pyrite-type NiSe2 (Pa-3), gap: own, wavelength: 365, period: 100, width: 30, height: 150 by Meep, on r²SCAN → extinction ratio of the wire grid at 365 nm 25.9 dB, wire-grid transmission for the passed polarisation at 365 nm 66 %
MgTi3N4 (R-3m), spin-orbit: if heavy by isotropic Eliashberg theory in r²SCAN → isotropic Eliashberg T_c (r2SCAN, SOC-corrected where applicable) 7.8 K
strontium tin oxide (Sr3Sn2O7) (Cmcm, orthorhombic) by r2SCAN → density 5.97 g/cm³, energy relative to competing phases 1 meV/atom, E_coh 5.22 eV/atom
nickel gallium oxide (NiGa2O4) (Imma, orthorhombic) by r²SCAN+U (remark: without scattering by spins) → κ_ph,a (300 K, r2SCAN+U BTE) 35.70 W m-1 K-1, b-axis lattice thermal conductivity κ_l at T = 300 K from Boltzmann transport theory at the r²SCAN+U level 35.34 W m-1 K-1, phonon thermal conductivity in the c direction at 300 K from the BTE with r2SCAN+U force constants 36.74 W m-1 K-1, phonon thermal conductivity κ_ph in the direction where it is highest, from the Boltzmann equation with r2SCAN+U at 300 K 36.74 W m-1 K-1, average lattice thermal conductivity of the isotopically pure crystal at 300 K (BTE, r2SCAN+U) 36.50 W m-1 K-1 [expt.: NiGa2O4 (alloy, Fd-3m): thermal conductivity = 9 W/(m K) (film, 50 nm, 295 K, time-domain thermoreflectance)]
zinc cobalt tantalum oxide (Zn2CoTa2O8) (C2/c, monoclinic) by HSE06 → computed E_g (direct) 4.30 eV, computed band-gap energy (incl. SOC) 4.14 eV
stannite-type Cu2ZnGeS4 by Boltzmann equation in r²SCAN → coherence fraction κ_C/(κ_P + κ_C) at 300 K from r2SCAN BTE calculations 1.78 %, κ_L anisotropy (max/min) at 300 K from the r²SCAN phonon BTE 1.15, smallest principal value of the lattice thermal conductivity tensor at 300 K from the Boltzmann transport equation with r²SCAN 8.39 W m-1 K-1, mean relative phonon linewidth at 300 K (BTE, r2SCAN) 2.40 %, orientationally averaged κ_lat at 300 K from r2SCAN 9.2 W m-1 K-1
sodium bismuth oxide (Na7BiO6) (R3, rhombohedral) by r²SCANh → atomic volume 13.5 A^3/atom
Nd2Mn3Sb4S12 (P-1) by Meep, on r²SCAN with the gap of HSE06 → extinction ratio of the wire grid at 248 nm 40.6 dB, wire-grid transmission for the passed polarisation at 248 nm 40 %
Sc3Co2Ge3 (Cmcm) by r²SCAN+rVV10 → average interband ε_2 from 800 to 2500 nm 28.9, volume-normalized absorption cross-section of a small spherical particle in water, averaged over λ = 700–1350 nm 4.7 μm² per μm³, volume-normalized absorption cross-section of a small spherical particle in water, averaged over λ = 400–700 nm 14.4 μm² per μm³
lutetium aluminum oxide (Lu3Al5O12) (Ia-3d, cubic), (110) facet by r2SCAN → surface energy σ 2.40 J m-2
thorium platinum silicide (ThPtSi) (P-6m2, hexagonal) by r2SCAN → heat of formation -1.25 eV/atom
scandium indium sulfide (ScIn3S6) (R3, rhombohedral) by r2SCAN → r2SCAN electronic dielectric constant 7.75
majindeite (Mg2Mo3O8) by strained cells' levels (r²SCAN, without spin-orbit coupling) → deformation potential constant E_1 for electrons 0.4 eV
manganese boride (Mn5B6) (Cmmm, orthorhombic) by phonons alone in PBEsol, with the spins held in order, at 300 K → phonon-limited electron MFP at 300 K 3.2 nm, resistivity due to electron-phonon scattering at 300 K 38.86 μΩ cm
LuHgIn (P63mc) by r²SCAN, with independent particles → film extinction coefficient at 365 nm 3.47, Re(ñ) of the film at 365 nm 2.68
sodium chromium fluoride (Na2CrF4) (P2_1/c, monoclinic) by r²SCAN+U → bulk modulus 51 GPa
magnesium zinc manganese oxide (Mg6ZnMnO8) (P4/mmm, tetragonal) by r²SCAN+U → thermal-conductivity-weighted median phonon mean free path Λ_50 at 300 K (Boltzmann transport, r2SCAN with Hubbard U) 162.0 nm, four-phonon scattering fraction for heat-carrying modes at 300 K from the Boltzmann transport equation with r2SCAN+U 6.3 %
hexagonal BaZrSe3 (P63/mmc) by r²SCAN+rVV10 → density 5.45 g/cm³, energy relative to competing phases 76 meV/atom, E_coh 5.15 eV/atom, DOS at the Fermi level 0.04 per eV per atom
ZnBe3Te4 (R3m) by r2SCAN → total magnetic moment per atom 0.00 Bohr magnetons per atom
hexagonal RhB by r2SCAN → spin polarization of the current (negative for minority spin) 0.00 %, minimum plasma energy ħω_p over all directions 4.62 eV, largest principal value of the plasma frequency tensor 5.26 eV, resistivity–MFP product 18.3 10⁻¹⁶ Ω m², resistivity times electron mean free path along the axis where the product is smallest 13.1 10⁻¹⁶ Ω m², highest ρλ among the transport axes 22.7 10⁻¹⁶ Ω m²
Sm-Th-Sn compound SmTh3Sn12 (P4/mmm, tetragonal) by r2SCAN → heat of formation -0.43 eV/atom
Pr3Mo2N6 (I4/mmm), (001) surface by r2SCAN → work function Φ 1.89 eV
Ru-Cu-Ga compound RuCu2Ga7 (P4/mnc, tetragonal), (111) facet by r2SCAN → work function Φ 4.28 eV
RuIr2 (P-3m1) by r²SCAN, at 300 K with vibrations → vibrationally corrected r²SCAN volume at 300 K 14.07 A^3/atom
AgGaGeSe4 (I-4, tetragonal) by r2SCAN → total magnetic moment per atom 0.00 Bohr magnetons per atom
zincblende Ge0.5Si0.5 by r²SCAN+rVV10 → highest principal lattice thermal conductivity (LTC) at 300 K from an r2SCAN phonon BTE calculation 136.73 W m-1 K-1
bismuth indium telluride (Bi3InTe4) (Pm, monoclinic) by r²SCAN with spin-orbit coupling → mean spin-splitting energy ⟨ΔE⟩ at E_F (r²SCAN) 27 meV
strontium calcium germanide (SrCaGe) (Pnma, orthorhombic) by Boltzmann equation in r²SCAN → coherence fraction κ_C/(κ_P + κ_C) at 300 K from r2SCAN BTE calculations 7.63 %, κ_L anisotropy (max/min) at 300 K from the r²SCAN phonon BTE 1.11, smallest principal value of the lattice thermal conductivity tensor at 300 K from the Boltzmann transport equation with r²SCAN 1.71 W m-1 K-1, mean relative phonon linewidth at 300 K (BTE, r2SCAN) 1.54 %, orientation-averaged phonon thermal conductivity at 300 K from r²SCAN Boltzmann transport calculations 1.83 W m-1 K-1, r²SCAN κ_l,avg at T = 300 K and grain size d = 20 nm 1.02 W m-1 K-1
AgZn2InS4 (I-42m) by an optimally tuned hybrid (PBE-based) → short-range HFX fraction α_SR (tuned) 28.1 %, spread Ω of the Wannier function used in the optimal tuning 2.62 Å²
Tl2MgSiTe4 (I-42m, tetragonal) by AMSET without the carriers' screening of phonons (r²SCAN's bands fitted to HSE06's, with spin-orbit coupling) → polar optical phonon (POP) fraction of intrinsic hole scattering at 900 K 96 %, best-to-worst-axis S²σ ratio at 900 K from AMSET, at the hole concentration that maximises the best-axis S²σ 1.4, peak thermoelectric power factor (PF) for holes along the most favorable axis calculated with AMSET at 900 K 4.3 μW/(cm K²), p-type conductivity at p = 10¹⁹ cm⁻³ and 900 K (AMSET) 5 S/cm, hole mobility at p = 10¹⁹ cm⁻³ and 900 K (AMSET) 3 cm² V⁻¹ s⁻¹
ScNbO4 (C2/m) by r2SCAN → lattice contribution to the thermal conductivity along a at 300 K (Boltzmann transport, r2SCAN functional) 7.59 W m-1 K-1, lattice contribution to the thermal conductivity along b at 300 K (Boltzmann transport, r2SCAN meta-GGA) 13.67 W m-1 K-1, lattice thermal conductivity along the c axis at 300 K (BTE, r2SCAN) 6.68 W m-1 K-1, phonon mean-free-path at a normalised accumulated thermal conductivity of 0.5 at 300 K (Peierls–Boltzmann equation, r²SCAN) 41.6 nm, direction-averaged phonon thermal conductivity of the isotopically pure crystal at 300 K from the Boltzmann transport equation with r2SCAN 9.36 W m-1 K-1, proportion of heat-carrying phonon scattering due to four-phonon interactions in an r2SCAN BTE calculation at 300 K 7.1 %
MnGeF6 (Fm-3m, cubic) by r²SCAN+U → heat of formation -2.80 eV/atom